Simulation summary

## In$_{2}$Al$_{2}$N$_{3}$P (Cm), +1.5% uniaxial strain along [001]
PET-OMat-S+D3(BJ) (machine-learned potential) results
remark: without LO-TO splitting
highest phonon wavenumber at q = 0 (without LO–TO splitting): 674 1/cm

## Pd, -1.6% uniaxial strain along [111]
GFN1-xTB (tight binding) results
average volume per atom: 15.8 A^3/atom
observed: unstrained Pd (Fm-3m): volume 14.75 Å³/atom (diffraction)

## CoPt$_{8}$ (I4/mmm)
PET-OMat-S (machine-learned potential) results
B$_{0}$: 226 GPa

## Hf$_{4}$ZnAlN$_{2}$ (P$\bar{6}$m2)
DFT (PBEsol) results
E$_{form}$: -1.10 eV per atom

## Ni2NbPO7 (Cm)
PBEsol+U results
remark: not the ground state
net magnetic moment μ: 0.36 Bohr magnetons per atom

## CaBeSe$_{2}$ (I$\bar{4}$2d)
PET-OMAD-S (machine-learned potential) results
remark: without LO-TO splitting
highest phonon wavenumber at q = 0 (without LO–TO splitting): 501 1/cm

## Ge$_{2}$SnS$_{2}$Te (P3m1)
r2SCAN+SOC results
computed smallest valence-to-conduction band gap at the same k-point: 0.625 eV

## TiNbCr$_{4}$ (F$\bar{4}$3m)
hybrid DFT (HSE06) results
density of states within about 0.2 eV of the Fermi energy: 0.408 states/eV per atom